Simulation summary

1. scandium vanadium oxide Sc3VO6 (R-3): r2SCAN+U (remark: the magnetic order is undecided) net spin moment 0.20 μB/atom
2. rhenium iridium carbide Re4IrC (Pmm2): DFT (r2SCAN) shear modulus μ 237 GPa, tensile modulus 595 GPa
3. LiMgNi2Ti8N12 (C2/m): DFT (r2SCAN) (remark: the magnetic order is undecided) net spin moment 0.06 μB/atom
4. BaZnO2 (barium zincate) (P3121): hybrid DFT (HSE06) theoretical Eg^dir 3.96 eV
5. YH2IO6 (P21/c): r2SCAN+rVV10 net spin moment 0.00 μB/atom
6. HgAsO3 (P-31m), (10-10)-oriented surface: r2SCAN+rVV10 E_surf 0.78 J/m²
7. nickel gold arsenide NiAu2As2 (P-3m1): r2SCAN+rVV10 theoretical electronic band gap 0.00 eV
8. Hf4VC3S2 (P-3m1): DFT-PBEsol net spin moment 0.00 μB/atom
9. Ir3BSb (P-1): r2SCAN+rVV10 calculated density 15.10 g/cm³, formation energy with respect to competing phases 167 meV/atom, atomisation energy per atom 6.45 eV atom⁻¹, density of states at the Fermi level 0.58 per eV per atom
10. CaCoBH (P4/nmm), (001)-oriented surface, different surface termination, without spin polarization: DFT (r2SCAN) E_surf 1.60 J/m²
11. copper niobium oxide CuNbO3 (R3c): a learned potential, on a structure that the potential relaxed and DFT didn't mean atomic volume of the structure optimised with a machine-learned potential and not with DFT 11.02 Å^3/atom, energy of formation ΔEf from a machine-learned interatomic potential at the geometry optimized with that potential rather than DFT -2.114 eV atom⁻¹, ML-potential decomposition energy (negative if stable, structure relaxed by the potential and not by DFT) 56 meV/atom; vs experiment: CuNbO3 (C2/m): volume = 13.54 Å³/atom (diffraction)
12. As2Po2Te (R-3m), start: HSE06: G0W0@HSE06 with spin-orbit coupling G₀W₀ margin of the topological class 0.27 eV, E_inv (G0W0, negative for inverted bands) -0.43 eV, lasting inversion energy from one-shot GW -0.27 eV
13. barium gallium selenide Ba2GaSe3 (C2/c): DFT (r2SCAN) formation energy per atom -1.79 eV atom⁻¹
14. sodium rhodium niobium oxide NaRh2NbO6 (Pnma): DFT (r2SCAN) calculated density 6.10 g/cm³, formation energy with respect to competing phases 31 meV/atom, atomisation energy per atom 5.33 eV atom⁻¹
15. lutetium zinc oxide Lu2Zn2O5 (Pc): DFT (r2SCAN) calculated density 7.97 g/cm³, formation energy with respect to competing phases 100 meV/atom, atomisation energy per atom 5.64 eV atom⁻¹
16. SiB2CS2 (R-3m): r2SCAN+rVV10 volume per atom 12.7 Å^3/atom
17. intermetallic MnCoAl2 (Cmcm): DFT (r2SCAN) bulk modulus B 118 GPa
18. Cu2Hg2SiSe5 (P-3m1): r2SCAN+rVV10 formation energy per atom -0.14 eV atom⁻¹
19. CuP2O6 (C2/c): DFT (r2SCAN) bulk modulus B 57 GPa
20. indium aluminum nitride InAl4N5 (P21), (20-1)-oriented surface: DFT (r2SCAN) E_surf 2.15 J/m²
21. GaNbTe3 (Cmc21): r2SCAN+rVV10 formation energy per atom -0.47 eV atom⁻¹
22. intermetallic Ca2MnAl3 (P63/mmc): DFT (r2SCAN) shear modulus μ 50 GPa, tensile modulus 116 GPa
23. Ta2WO7 (C2/m): r2SCAN+rVV10 (remark: the magnetic order is undecided) maximum atomic magnetic moment μ_max 0.54 μB, μ0M 0.05 T, absolute spin polarisation at the Fermi level 30 %, energy change from FM to the most stable non-FM ordering -6 meV per magnetic atom
24. Fe5B2P (I4/mcm): DFT (r2SCAN) shear modulus μ 123 GPa, tensile modulus 308 GPa